compound & space group & system & lab value & functional & remark & result \\
\hline
marcasite-type OsP2 & Pnnm & - & density 9.541 g/cm³ (x-ray), a = 5.084, b = 5.874, c = 2.904 Å (single crystal, 120 K, single-crystal X-ray diffraction, on the paper's own axes) & PBE & - & density 9.331 g/cm3; average nearest-neighbor distance ⟨d$_{NN}$⟩ 2.289 angstrom; a 5.130 angstrom; lattice constant b 5.937 angstrom; cell length c 2.947 angstrom; mean distance between the phosphorus site and the 4 closest atoms 2.352 angstrom \\
InAl3N4 & P-6m2 & - & - & r2SCAN & - & hole effective mass m$_h$* harmonically averaged over directions 0.578 m0 \\
ordered Sn$_{0.5}$Si$_{0.5}$O$_2$ & P6$_3$ & - & - & PBEsol & - & average volume per atom 19.2 A^3/atom \\
Mg3ZnSe4 & Pm-3m & - & - & SevenNet-0 (machine-learned potential) & - & Hill-averaged shear modulus G$_H$ 32.63 GPa; VRH-averaged elastic modulus E 84.36 GPa; elastic stiffness constant C$_{11}$ 105.2 GPa; elastic stiffness constant C$_{12}$ 49.20 GPa; elastic stiffness constant C$_{44}$ 36.14 GPa; ν$_{VRH}$ 0.293 \\
Li$_2$NbBiO$_6$ & R3 & +2% biaxial strain parallel to (0001) & - & PBE & - & calculated energy band gap 0.00 eV \\
Ni$_5$Au$_2$ & C2/m & -3% biaxial strain parallel to (001) & - & EAM (force field) & - & E(ε) − E(0) 12.19 meV per atom; mean in-plane stress σ$_∥$ (positive = tensile) -5.479 GPa \\
ZrSiC2 & R3m & +1.5% uniaxial strain along [0001] & - & PBEsol & - & calculated energy band gap 0.89 eV \\
wurtzite zinc monosulfide & P6$_3$mc & initial structure: wurtzite & volume 19.81 Å³/atom (diffraction) & Stillinger-Weber (force field) & - & average volume per atom 19.8 A^3/atom \\
Ti$_5$Ga$_4$ & P6$_3$/mcm & -2.4% biaxial (0001) strain at constant perpendicular cell length & - & r2SCAN & - & density of states within about 0.4 eV of the Fermi energy 0.932 states/eV per atom; mean in-plane stress σ$_∥$ (positive = tensile) -8.855 GPa \\
CdI2 & - & sheet, +1.6% biaxial strain in its plane & - & PBE+D3 & - & E$_{vac}$ − E$_{VBM}$ 6.42 eV \\
Sc$_4$C$_2$Ge & R3m & - & - & rev-vdW-DF2 & - & density 3.511 g/cm3; average nearest-neighbor distance ⟨d$_{NN}$⟩ 2.365 angstrom; a 3.457 angstrom; cell length c 37.90 angstrom; mean first-shell distance at the Sc site 2.419 angstrom \\
Pb$_3$Si$_3$CGe$_5$ & P3m1 & - & - & PET-OMat-S (machine-learned potential) & without LO-TO splitting & highest optical phonon frequency at Γ 441 cm⁻¹ \\
gamma′-Fe$_4$C & Pm$\bar{3}$m & - & - & LAK & - & density of states within about 0.2 eV of the Fermi energy 0.681 states/eV per atom; near-E$_F$ spin polarization -63.24 %; largest local magnetic moment (spin contribution) 3.136 μB \\
Pt$_2$PdNiGe$_4$ & Pm & - & - & PET-OMat-S (machine-learned potential) & - & Hill-averaged shear modulus G$_H$ 45.54 GPa; VRH-averaged elastic modulus E 122.4 GPa; ν$_{VRH}$ 0.344; longitudinal wave speed c$_L$ in a polycrystal 4.184 km/s; polycrystalline transverse sound velocity 2.039 km/s; Debye temperature Θ$_D$ from the average sound velocity 270.5 K \\
AgGaO$_2$ (silver gallate) & I$\bar{4}$2d & - & AgGaO2 (3-layer polytype, R-3m): bulk modulus 169 GPa (powder, synchrotron XRD to 9.7 GPa) & MACE-MPA-0 (machine-learned potential) & - & bulk modulus K 91 GPa \\
ZrTiSeS$_3$O$_2$ & - & sheet, biaxial strain ε$_∥$ = +2% & - & PBEsol & doubtful & CBM effective mass 0.62 m0 \\
NaGdCl4 & P-1 & - & - & PBE+U & - & largest local magnetic moment (spin contribution) 6.850 μB \\
ScNbTe$_3$ & R$\bar{3}$ & - & - & PBE & - & E$_f$ -0.74 eV/atom \\
GaP (gallium monophosphide) & F$\bar{4}$3m & at the lattice parameters of GaAs & unstrained GaP (F-43m): band gap 2.26 eV (approximate) & PBEsol+D3(BJ) & - & calculated energy band gap 1.01 eV \\
ordered Ta$_{0.5}$Nb$_{0.5}$N & P$\bar{3}$m1 & - & - & PBE & - & density of states within about 0.4 eV of the Fermi energy 0.281 states/eV per atom; Hill-averaged shear modulus G$_H$ 191.8 GPa; VRH-averaged elastic modulus E 478.8 GPa; elastic stiffness constant C$_{11}$ 494.7 GPa; elastic stiffness constant C$_{12}$ 262.2 GPa; elastic stiffness constant C$_{13}$ 142.8 GPa \\
W$_2$Mo$_2$S$_3$Te$_5$ & Pm & -1.2% biaxial strain parallel to (001) & - & optB88-vdW & - & calculated energy band gap 0.25 eV \\
tetragonal ordered In0.25Ga0.25Al0.5Sb & P-4m2, No. 115 & - & - & HSE06@PBE & - & calculated energy band gap 0.92 eV \\
ordered In$_{0.5}$Ga$_{0.5}$S & - & sheet & - & PBE0@PBE & doubtful & EA 3.51 eV \\
GaAlAsSb & Pmm2 & - & - & PBEsol & - & E$_f$ -0.21 eV/atom \\
KMgYN$_2$ & P$\bar{4}$m2 & external pressure of 3 GPa & - & HSE06@PBE & - & calculated smallest direct gap 2.849 eV \\
zircon lutetium vanadate & - & uniaxially strained by +4.5% along [001], zero transverse strain & unstrained LuVO4 (I41/amd): highest zone-centre phonon 899 cm⁻¹ (Raman) & PET-OMat-S (machine-learned potential) & without LO-TO splitting & highest optical phonon frequency at Γ 844 cm⁻¹ \\
EuPd$_2$PAs & P4mm & - & - & PBE & - & E$_f$ -0.83 eV/atom \\
Pb$_3$N$_2$P$_2$ & Pm & - & - & AM05 & doubtful: it includes the strain energy of another functional's geometry & E$_f$ 0.67 eV/atom \\
ordered Ga$_{0.5}$Al$_{0.5}$P & P$\bar{4}$m2 & external pressure of 4.5 GPa & - & r2SCAN & without LO-TO splitting & highest optical phonon frequency at Γ 466 cm⁻¹ \\
CuAl$_3$ & C2/m & - & - & PBEsol & - & polycrystalline transverse sound velocity 3.140 km/s; Debye temperature Θ$_D$ from the average sound velocity 426.9 K \\
SnGe & P63mc & at 0.5 GPa & - & r2SCAN & - & calculated energy band gap 0.00 eV \\
ordered In$_{0.5}$Ga$_{0.5}$P & P3m1 & - & - & r2SCAN & - & minimum optical phonon frequency ω$_{min}$ at the Γ point (imaginary modes negative) 65.31 cm⁻¹ \\